[TPSS] MnPS3 [C2/m]: maximum spin magnetic moment on a single atom = 4.252 μB [expt.: ordered moment = 4.43 μB (for Mn, by neutron diffraction)]
[PET-OMat-S (machine-learned potential)] beta-Sn3N4 (remark: without LO-TO splitting): top zone-centre optical mode = 734 cm^-1
[PBEsol] TiIn3 [Imm2]: average distance from In to its 12 nearest neighbors = 3.111 Å
[PBE] (100) CoNiSi4 surface [C2/m], 12.3 Å film: electronic density of states near the Fermi level (within about 0.2 eV) = 0.254 states/eV per atom